First-principles data

| crystal | symmetry | system | expt. | theory | remark | result |
|---|---|---|---|---|---|---|
| orthorhombic Zr2PbBaO6 | Pmm2 | - | - | HSE06@PBE | - | calculated band-gap energy 4.91 eV |
| tetragonal zirconia | - | -3% (110) biaxial strain | - | PET-OMat-S (machine-learned potential) | - | energy relative to the unstrained structure 26.08 meV atom⁻¹; mean biaxial stress (tension positive) -12.98 GPa |
| tetragonal Ti2PbBaO6 | P4/mmm | - | - | MACE-MPA-0+D3(BJ) (machine-learned potential) | - | mean atomic volume 12.6 Å³ per atom |
| hexagonal indium nitride | - | (10-10) in-plane biaxial strain of +1.5%, no out-of-plane cell relaxation | - | PBEsol | - | lowest zone-center optical phonon frequency (negative if imaginary) 84.32 cm⁻¹ |
| Mo4Se3S5 | Cm | - | - | r2SCAN+D3(BJ) | - | cell length a 25.83 Å; lattice parameter b 3.218 Å; length of lattice vector c 5.565 Å; ρ 5.730 g/cm^3; average nearest-neighbor distance ⟨d_NN⟩ 2.429 Å; conventional unit cell angle β 101.9 ° |
| trigonal tin dioxide | P-3m1 | - | SnO2 (P42/mnm): volume = 11.92 Å³/atom (diffraction) | PET-OMat-S+D3(BJ) (machine-learned potential) | - | mean atomic volume 13.7 Å³ per atom |
| cubic AgAuCd2 | Fm-3m | - | - | LDA | without LO-TO splitting | highest-frequency Γ mode without LO–TO splitting 138 cm⁻¹ |
| Fe6SnGe2Si3 | P3m1 | - | - | PBEsol | - | density of electronic states g(E) within roughly 0.4 eV on either side of the Fermi level 0.865 states/eV per atom; spin polarization ratio near the Fermi energy -59.57 %; max. atomic spin moment m_s 1.164 μ_B |
| hexagonal SiGe | P-6m2 | -0.5% (10-10) biaxial strain | - | PBEsol | - | lowest zone-center optical phonon frequency (negative if imaginary) 63.32 cm⁻¹ |
| trigonal Sc4CdTe7 | P-3m1 | same cell size and shape as GeSc4Te7 | - | PBE0 | - | calculated band-gap energy 1.52 eV |
| tetragonal CuCoTi2 | P4/mmm | -2% axial strain in the [100] direction | - | PBE | - | density of electronic states g(E) within roughly 0.2 eV on either side of the Fermi level 1.149 states/eV per atom; mean magnitude of the group velocity on the Fermi surface 2.830 10⁵ m/s |
| hexagonal Pd4GeSi | P-6 | -1.5% (0001) biaxial strain | - | r²SCAN | - | cell length a 6.488 Å; length of lattice vector c 7.162 Å; ρ 10.04 g/cm^3; average nearest-neighbor distance ⟨d_NN⟩ 2.476 Å; shortest Ge nearest-neighbour distance 2.429 Å; longest center-to-vertex distance in the Ge coordination polyhedron 2.754 Å |